Computed values

Q: What does r²SCAN give for a neutral Mo vacancy (site 4 of 4) in TaWMo4P6 [P1] (36-atom cell)?
A: The average outward relaxation of the first-neighbor shell around the defect is -0.043 angstrom and the maximum host-atom displacement is 0.061 angstrom.

Task: estimate the GGA-PBEsol result for Heusler ScPd2Sn [No. 225].
Answer: theoretical band gap E_g 0.00 eV
Measurements on ScPd2Sn (Fm-3m) find a band gap of 0 eV (BiF3 type, a metal, no gap).

Q: What does LDA give for a W substitutional on Ga in zinc-blende gallium nitride (substituted fraction x = 1/16) (remark: doubtful: the moment doesn't fit the electron count, so bands are partly filled on this k-mesh)?
A: The M_tot per cell is 1.722 Bohr magnetons and the largest on-site spin moment is 1.121 Bohr magnetons.

Task: estimate the HSE result for the (11-20) face of Pb2CdSnTe4 [No. 160] (4.5 Å thick film).
Answer: surface energy 0.11 J/m²

Q: What does HSE12s give for TaNbW6 [Imm2]?
A: The density of states N(E) averaged over approximately E_F ± 0.2 eV is 0.306 states/eV per atom.

Task: estimate the GGA-PBEsol result for LaTiO3 [C2/m].
Answer: density of states N(E) averaged over approximately E_F ± 0.2 eV 0.257 states/eV per atom

Q: What does r²SCAN give for neutral antisite vanadium on the Rh sublattice in V7Rh [No. 229] (rhodium-rich, 32 atoms/cell)?
A: The defect formation enthalpy ΔH_f is 1.52 eV.

Q: What does LDA give for a Bi substitutional on Ca in CaMgSc4O8 [No. 160] (substituted fraction x = 1/4) (remark: doubtful: it includes the strain energy of another functional's geometry)?
A: The substitution energy E_sub is 7.38 eV.

Q: What does GGA-PBEsol give for the (110) face of Zr4MnRh3 [No. 123] (6.8 Å thick film)?
A: The electron work function is 4.02 eV.

Q: What does LDA give for the (100) face of BaAg2Zn2 [No. 139] (9.4 Å thick film)?
A: The density of states N(E) averaged over approximately E_F ± 0.2 eV is 0.442 states/eV per atom.

Task: estimate the PET-OMat-S (machine-learned potential) result for BaSr2Fe3O9 [P-3m1].
Answer: mean atomic volume 12.3 A^3/atom

Q: What does HSEsol give for a 2D slab of 3R-tungsten disulfide (1-layer)?
A: The ionization potential is 6.14 eV.
Experimentally, WS2 (R3m) has an ionisation energy of 5.74 eV (film, 1 layer).

Task: estimate the vdW-DF2 result for the (010) face of TiTaW2 [No. 44] (4.5 Å thick film).
Answer: electron work function 4.72 eV

Q: What does HSE12 give for the (010) surface of Ba2GeNAs [P21/m] (10.4 Å film)?
A: The theoretical band gap E_g is 0.86 eV.

Q: What does rVV10 give for a sheet of CdI2 [R-3m] (3 layers)?
A: The effective mass of electrons is 0.53 m0.

Q: What does DD-PBE0 give for a Bi substitutional on Si in CaHfSiO5 [No. 15] (substituted fraction x = 1/4)?
A: The theoretical ε(lowest unoccupied) − ε(highest occupied) is 2.645 eV, the M_tot per cell is 1 Bohr magnetons and the largest on-site spin moment is 0.279 Bohr magnetons.

Task: estimate the GGA-PBEsol result for a neutral Ag vacancy in Au3Ag [P63/mmc] (24-atom cell, Ag-rich).
Answer: defect formation enthalpy ΔH_f 0.89 eV

Task: estimate the HISS result for Pt2Pd3Cu [No. 123].
Answer: density of states N(E) averaged over approximately E_F ± 0.4 eV 0.770 states/eV per atom

Task: estimate the r²SCAN result for KBa2BiO5 [No. 71] (remark: doubtful).
Answer: hole effective mass (harmonic mean over directions) 1.856 m0

Q: What does GGA-PBEsol give for the (110) face of YCrO4 (yttrium chromate(V)) [No. 141] (5.0 Å thick film)?
A: The electron work function is 4.92 eV.

Q: What does r²SCAN give for CrMn2AuN [No. 3]?
A: The density of states N(E) averaged over approximately E_F ± 0.4 eV is 0.383 states/eV per atom and the largest on-site spin moment is 3.570 Bohr magnetons.

Q: What does PET-OMat-S (machine-learned potential) give for InSn2Te4 [No. 122]?
A: The mean atomic volume is 35.9 A^3/atom.

Task: estimate the HSE result for Cu4SnSiS6 [Cm].
Answer: mixing enthalpy with respect to Imm2 Cu2SiS3 and Imm2 Cu2SnS3 1.974 meV atom⁻¹

Q: What does GGA-PBEsol give for V11Pt [No. 71]?
A: The mean atomic volume is 13.0 A^3/atom.